DFT results

We ran DFT-PBEsol on Sc3Y2N5 (I4/mmm) and found that its volume is 13 Å³/atom.

In experiments on unstrained NaPb3 (Pm-3m), the volume is 28.93 Å³/atom (diffraction). When NaPb₃ (P4/mmm) (-0.75% equibiaxial strain in (110)) is calculated with SevenNet-0 (machine-learned potential), the volume is 30 Å³/atom.

When Zr₃Ti₂O₁₀ (I4/mmm) (under 3 GPa pressure) is calculated with MACE-MPA-0 (machine-learned potential), the volume is 11 Å³/atom.

When LuAg2FeO4 (C2/m) is calculated with SevenNet-0 (machine-learned potential), the volume is 14 Å³/atom.

When InBP₂ (R3m) (under 4.5 GPa pressure) is calculated with AM05, the volume is 17 Å³/atom.

In the lab, Mg2SiO4 (Pnma) at ambient pressure shows a volume of 10.33 Å³/atom (298 K, diffraction). We ran DFT-PBE on forsterite (dimagnesium silicate) (Pnma) (under 7.5 GPa pressure) and found that its volume is 10 Å³/atom.

We ran AM05 on Li₂BiH₅ (I4/m) (remark: doubtful: the cell's symmetry or starting geometry may have kept it from a lower structure) and found that its volume is 14 Å³/atom.

When La₄HfTi₃O₁₄ (R3̄m) (-2.4% equibiaxial strain in (0001)) is calculated with PET-MAD-S 1.6+D3(BJ) (machine-learned potential), the volume is 13 Å³/atom.

We ran PET-MAD-S 1.6 (machine-learned potential) on HfZrN₂ (P1̄) and found that its volume is 12 Å³/atom.

Experimentally, LaZn2 (Imma) at ambient pressure has a volume of 23.00 Å³/atom (diffraction). When LaZn₂ (Imma) (under 6 GPa pressure) is calculated with SevenNet-l3i5 (machine-learned potential), the volume is 21 Å³/atom.

We ran SevenNet-0 (machine-learned potential) on Ba₂ZrHfO₆ (P4/mmm) and found that its volume is 15 Å³/atom.

When In2Ga2AlN5 (C222) is calculated with DFT-PBE, the volume is 13 Å³/atom.

When ZrTiN₂Cl₂ (Pmm2) is calculated with SevenNet-0+D3(BJ) (machine-learned potential), the volume is 18 Å³/atom.

When TlGaBi2 (P4/mmm) is calculated with DFT-PBE, the volume is 30 Å³/atom.

We ran PET-OMat-S (machine-learned potential) on Sr₃Zr₂NbO₉ (P3̄m1) (+0.75% [112̄0] uniaxial strain) and found that its volume is 14 Å³/atom.

Measurements on unstrained MgMnGe (P4/nmm) find a volume of 17.21 Å³/atom (diffraction). When MgMnGe (P4/nmm) (-0.75% uniaxial strain along [001]) is calculated with PET-OMat-S (machine-learned potential), the volume is 16 Å³/atom.